DFT results

Al2 Ge1 Mg1 N4 (space group I-42m, No. 121), biaxial ε∥ = -1.5%, (100) plane; r2SCAN; theoretical band gap: 4.01 eV
Ba4 O1 Se3 (space group R-3m, No. 166); LDA; theoretical band gap: 1.60 eV
Al6 Co1 Cu2 Ir2 Ni1 (space group I4mm, No. 107); PBEsol; theoretical band gap: 0.00 eV
Ba1 Li2 P1 Sb1 (space group I4mm, No. 107); HSE06; theoretical band gap: 0.54 eV
monoclinic H2CdO2, (001) in-plane biaxial strain of +3%, no out-of-plane cell relaxation; revPBE0; theoretical band gap: 4.20 eV [lab value: H2CdO2 (P-3m1): band gap = 4.45 eV (nanostructure, 40 nm, optical absorption)]
In1 S3 Sc1 (space group P2_1/m, No. 11), under uniaxial strain of +0.75% in the [010] direction; DD-RSH-CAM; theoretical band gap: 3.37 eV
La1 O4 Pt1 (space group P-1, No. 2), in the LaNiO4 lattice; HSE06 (remark: doubtful: the run may have ended in a false, metastable or unconverged electronic or spin state); theoretical band gap: 0.00 eV
Au2Ga2Se3S (space group Cm); HSE06; theoretical band gap: 2.15 eV
ordered Ge0.125Si0.875 (space group Cm, No. 8), biaxial ε∥ = -0.8%, (001) plane; LC-ωPBE; theoretical band gap: 5.18 eV
Br1 H1 Hf1 Te1 (space group Cm, No. 8); r2SCANh; theoretical band gap: 2.24 eV
Fe1 Ni4 (space group Immm, No. 71), biaxial ε∥ = +3%, (100) plane; PBEsol+DMFT; theoretical band gap: 0.00 eV
Sb1 Sc3 Se2 (space group Immm, No. 71), P = 0.5 GPa; HSE06; theoretical band gap: 0.00 eV
Al1 Rh3 Sr2 (space group R-3m, No. 166), in the Ca2Rh3Al lattice; PBEsol; theoretical band gap: 0.00 eV
Ce1 Cu1 Ge1 (space group P6_3/mmc, No. 194), (0001) in-plane biaxial strain of +1.6%, no out-of-plane cell relaxation; HSE06; theoretical band gap: 0.00 eV
Ga1 O6 Sr2 Ta1 (space group C2/m, No. 12), in the Sr2InTaO6 lattice; TASK; theoretical band gap: 4.99 eV
ordered Mg0.25Zn0.75S0.5Te0.5 (space group C2, No. 5), under uniaxial strain of -0.8% in the [100] direction; HSE06; theoretical band gap: 2.60 eV
TaNbCu3Al3 (space group P4mm), +3% biaxial strain in the (001) plane; HSE06; theoretical band gap: 0.00 eV
ZrGeO4 (space group I41/a); PBEsol; theoretical band gap: 3.91 eV
ordered Ga0.5Al0.5As0.5Sb0.5 (space group Pmc2_1, No. 26), biaxial ε∥ = +1%, (100) plane; HSE06; theoretical band gap: 0.80 eV
Be1 Cd2 Te5 Zn2 (space group R3m, No. 160); r2SCAN+SOC; theoretical band gap: 1.14 eV
Al3 Ni2 W1 (space group P4/mmm, No. 123); PBEsol; theoretical band gap: 0.00 eV
InGaAl4P6 (space group P3m1), -3% biaxial strain in the (0001) plane, other dimensions held; revPBE0; theoretical band gap: 2.14 eV
Ti1 W3 (space group Ama2, No. 40), in the W3Mo lattice; rMS-RPBEl; theoretical band gap: 0.00 eV
Al3 As5 B2 (space group Imm2, No. 44), biaxial ε∥ = -3%, (100) plane; r2SCAN; theoretical band gap: 0.83 eV